Simulation summary

At the PBEsol, at 300 K with vibrations level, orthorhombic CuZn (space group Pnma, No. 62) shows a mean atomic volume at T = 300 K from the PBEsol functional with lattice vibrations of 12.50 Å^3/atom. When CuZn (Pm-3m) is measured, the volume is 12.77 Å³/atom (diffraction).
At the PBEsol, at 300 K with vibrations level, tetragonal CaPd2Si2 (space group I4/mmm, No. 139) shows a mean atomic volume at T = 300 K from the PBEsol functional with lattice vibrations of 17.27 Å^3/atom.
According to PBEsol, at 300 K with vibrations, orthorhombic PrRuC2 (space group Amm2, No. 38) has a mean atomic volume at T = 300 K from the PBEsol functional with lattice vibrations of 14.60 Å^3/atom.
At the PBEsol, at 300 K with vibrations level, tetragonal TiP2 (titanium diphosphide) (space group P4/nmm, No. 129) shows a mean atomic volume at T = 300 K from the PBEsol functional with lattice vibrations of 13.98 Å^3/atom.
According to PBEsol, at 300 K with vibrations, orthorhombic Ag2Al (space group Pnma, No. 62) has a mean atomic volume at T = 300 K from the PBEsol functional with lattice vibrations of 16.43 Å^3/atom.
According to PBEsol, at 300 K with vibrations, BaAu4Sn12 (space group Im-3) has a mean atomic volume at T = 300 K from the PBEsol functional with lattice vibrations of 26.28 Å^3/atom.
According to PBEsol, at 300 K with vibrations, YbPd (space group Pm-3m) has a mean atomic volume at T = 300 K from the PBEsol functional with lattice vibrations of 20.43 Å^3/atom. As measured, YbPd (Pm-3m) has a volume of 20.35 Å³/atom (diffraction).
At the PBEsol, at 300 K with vibrations level, NiSi2P3 (space group Cc) shows a mean atomic volume at T = 300 K from the PBEsol functional with lattice vibrations of 17.15 Å^3/atom.
According to PBEsol, at 300 K with vibrations, orthorhombic PrAgAs2 (space group Pnma, No. 62) has a mean atomic volume at T = 300 K from the PBEsol functional with lattice vibrations of 21.57 Å^3/atom. Measurements on PrAgAs2 (Pnma) find a volume of 21.57 Å³/atom (diffraction).
According to PBEsol, at 300 K with vibrations, tetragonal HoPd2Ge2 (space group P4/nmm, No. 129) has a mean atomic volume at T = 300 K from the PBEsol functional with lattice vibrations of 17.99 Å^3/atom. As measured, HoPd2Ge2 (I4/mmm) has a volume of 17.78 Å³/atom (diffraction).
According to PBEsol, at 300 K with vibrations, LiHo2Al (space group Fm-3m) has a mean atomic volume at T = 300 K from the PBEsol functional with lattice vibrations of 23.22 Å^3/atom.
At the PBEsol, at 300 K with vibrations level, cubic Mg3Ir4Ge (space group Im-3m, No. 229) shows a mean atomic volume at T = 300 K from the PBEsol functional with lattice vibrations of 14.32 Å^3/atom.
According to PBEsol, at 300 K with vibrations, orthorhombic Th2Pd3Ge4 (space group Amm2, No. 38) has a mean atomic volume at T = 300 K from the PBEsol functional with lattice vibrations of 19.31 Å^3/atom.
At the PBEsol, at 300 K with vibrations level, half-Heusler TaCoSb shows a mean atomic volume at T = 300 K from the PBEsol functional with lattice vibrations of 17.24 Å^3/atom.
At the PBEsol, at 300 K with vibrations level, tetragonal Tm4IrHg2Cd (space group P4/mmm, No. 123) shows a mean atomic volume at T = 300 K from the PBEsol functional with lattice vibrations of 22.34 Å^3/atom.
At the PBEsol, at 300 K with vibrations level, orthorhombic LaBC5 (space group Amm2, No. 38) shows a mean atomic volume at T = 300 K from the PBEsol functional with lattice vibrations of 10.89 Å^3/atom.
At the PBEsol, at 300 K with vibrations level, cubic Ti4As3 (space group I-43d, No. 220) shows a mean atomic volume at T = 300 K from the PBEsol functional with lattice vibrations of 15.79 Å^3/atom.
According to PBEsol, at 300 K with vibrations, NaCl-type dysprosium antimonide has a mean atomic volume at T = 300 K from the PBEsol functional with lattice vibrations of 28.65 Å^3/atom. Measurements on it find a volume of 29.12 Å³/atom (diffraction).
At the PBEsol, at 300 K with vibrations level, SmBN2 (space group R-3m) shows a mean atomic volume at T = 300 K from the PBEsol functional with lattice vibrations of 15.03 Å^3/atom.
According to PBEsol, at 300 K with vibrations, cubic GaAl3 (space group Pm-3m, No. 221) has a mean atomic volume at T = 300 K from the PBEsol functional with lattice vibrations of 16.79 Å^3/atom.
According to PBEsol, at 300 K with vibrations, rhombohedral Mg2Pd5CdPb2 (space group R3m, No. 160) has a mean atomic volume at T = 300 K from the PBEsol functional with lattice vibrations of 17.56 Å^3/atom.
At the PBEsol, at 300 K with vibrations level, tetragonal LiAgTe (space group P4/nmm, No. 129) shows a mean atomic volume at T = 300 K from the PBEsol functional with lattice vibrations of 21.78 Å^3/atom.
At the PBEsol, at 300 K with vibrations level, monoclinic TcSiP (space group C2/m, No. 12) shows a mean atomic volume at T = 300 K from the PBEsol functional with lattice vibrations of 13.91 Å^3/atom.
According to PBEsol, at 300 K with vibrations, cubic Ba4Sb3 (space group I-43d, No. 220) has a mean atomic volume at T = 300 K from the PBEsol functional with lattice vibrations of 39.94 Å^3/atom.
At the PBEsol, at 300 K with vibrations level, hexagonal Hg3Tl7 (space group P6_3mc, No. 186) shows a mean atomic volume at T = 300 K from the PBEsol functional with lattice vibrations of 28.76 Å^3/atom.
At the PBEsol, at 300 K with vibrations level, LiNbB4 (space group P6/mmm) shows a mean atomic volume at T = 300 K from the PBEsol functional with lattice vibrations of 9.30 Å^3/atom.
According to PBEsol, at 300 K with vibrations, orthorhombic Al2CO (aluminum monoxycarbide) (space group Pna2_1, No. 33) has a mean atomic volume at T = 300 K from the PBEsol functional with lattice vibrations of 11.29 Å^3/atom.
At the PBEsol, at 300 K with vibrations level, CaPtAs (space group I41md) shows a mean atomic volume at T = 300 K from the PBEsol functional with lattice vibrations of 21.12 Å^3/atom.
According to PBEsol, at 300 K with vibrations, Yb2Ge (space group Fm-3m) has a mean atomic volume at T = 300 K from the PBEsol functional with lattice vibrations of 28.17 Å^3/atom. In experiments on Yb2Ge (Pnma), the volume is 27.43 Å³/atom (diffraction).
According to PBEsol, at 300 K with vibrations, cubic YOs4P12 (space group Im-3, No. 204) has a mean atomic volume at T = 300 K from the PBEsol functional with lattice vibrations of 15.42 Å^3/atom.
According to PBEsol, at 300 K with vibrations, tetragonal yttrium phosphate has a mean atomic volume at T = 300 K from the PBEsol functional with lattice vibrations of 11.97 Å^3/atom. In the lab, YPO4 (I41/amd) shows a volume of 11.90 Å³/atom (diffraction).
According to PBEsol, at 300 K with vibrations, trigonal PaIr2P2 (space group P-3m1, No. 164) has a mean atomic volume at T = 300 K from the PBEsol functional with lattice vibrations of 17.07 Å^3/atom.